First-principles data

Formula; Space group; Case; Theory; Atomic volume [Å3/atom]; measured
CdAlBiTe; R3m; -; r2SCAN; 33.5; -
NiOsO4; Cmmm; -; r2SCAN; 10.2; -
Ag₂GeSe₂S; Cmc2₁; -; HSE06+D3; 23.4; -
Ag₂CdSiTeS₃; Cm; -; B3LYP; 25.9; -
hexavanadium tridecaoxide (V₆O₁₃); C2/m; -; r²SCAN+U; 11.4; volume 11.49 Å³/atom (diffraction)
CuAlGeTe₄; I-4; -; r2SCAN; 29.7; -
intermetallic YCdTl; P-62m; no spin; r2SCAN; 25.2; -
sodium copper fluoride (NaCu₃F₇); C2/c; -; r²SCAN+U; 11.8; volume 12.06 Å³/atom (diffraction)
Sn2O3; P21/c; -; r2SCAN; 15.4; -
hafnium tin oxide (Hf₃SnO₈); P2; -; PBE0; 12.2; -
CaAl2P2; P63/mmc; -; r²SCAN+rVV10; 21.2; -
Sr₆MnSc(BO₃)₆; P-1; -; r²SCAN+U; 12.0; -
silver molybdenum oxide (Ag₄Mo₅O₁₇); P-1; -; HSE06; 15.0; -
calcium bismuth oxide (Ca₃BiO); Pm-3m; -; r²SCAN+rVV10; 22.4; -
Er5Zr3N8; R-3m; -; r2SCAN; 13.1; -
magnesium mercury telluride (MgHg₂Te₃); Imm2; -; r²SCAN+rVV10; 34.2; -
rubidium fluorosulfite (RbSO₂F); P2₁/m; -; rev-vdW-DF2; 19.1; volume 19.46 Å³/atom (diffraction)
CsSbTeO6; Imma; -; r2SCAN; 14.9; -
intermetallic NaTl₂Pb; I4/mmm; -; r2SCAN; 28.4; -
barium tungsten nitride (Ba₃WN₃); P6₃/m; -; r2SCAN; 24.6; -
MgNi4O8; R-3m; -; r²SCAN+U; 10.3; -
ruthenium antimonide (RuSb); Pnma; -; r²SCAN+rVV10; 18.3; volume 18.15 Å³/atom (diffraction)
intermetallic SrIrIn₅; P4/mmm; -; r2SCAN; 24.4; -
Fe4OF6; C2/c; -; r²SCAN+U; 11.5; -
aluminum selenide (Al₄Se₃); Pnnm; -; r²SCAN+rVV10; 21.7; -
BaSrMgWO6; F-43m; -; HSE06; 12.8; -
praseodymium stannate pyrochlore; -; -; r2SCAN; 13.8; -
Ba2AlV2F11; P32; -; r²SCAN+U; 13.9; -
strontium gallium oxide (SrGa₄O₇); C2/c; -; r2SCAN; 14.2; volume 14.11 Å³/atom (diffraction)
indium aluminum nitride (InAl₂N₃); Cmc2₁; -; PBEsol; 11.9; -
Hf2Ti2C3; R-3m; -; r2SCAN; 13.0; -
double perovskite Ba₂SmSbO₆; -; -; HSE06; 15.5; volume 15.37 Å³/atom (diffraction)